According to DFT-LDA, B<sub>2</sub>NAs (P-6m2, hexagonal) (keeping the B<sub>2</sub>NP lattice) has a density of states N(E) averaged over approximately E<sub>F</sub> ± 0.2 eV of 0.004 states/eV per atom. At the WC level, PtPdMn<sub>2</sub> (C2/m, monoclinic) (remark: not the ground state) shows a density of states N(E) averaged over approximately E<sub>F</sub> ± 0.2 eV of 0.931 states/eV per atom, a mean Fermi velocity ⟨v<sub>F</sub>⟩ of 3.463 10⁵ m/s, a spin polarisation in the vicinity of the Fermi level of -5.89 % and a largest atomic spin magnetic moment of 3.638 μB. In experiments on PtPdMn2 (L1_0 (CuAu-I type), Pt/Pd disordered, P4/mmm), the ordered moment is 4.093 μB (for Mn, 296 K, neutron powder diffraction). At the DFT-LDA level, CoAl2 (Cmcm) shows a density of states N(E) averaged over approximately E<sub>F</sub> ± 0.2 eV of 0.486 states/eV per atom. According to GGA-PBEsol, VMoSi<sub>4</sub> (Cmmm, orthorhombic) has a density of states N(E) averaged over approximately E<sub>F</sub> ± 0.2 eV of 0.350 states/eV per atom, a Voigt–Reuss–Hill shear modulus of 162.2 GPa and a Young's modulus (Voigt–Reuss–Hill average) of 384.0 GPa.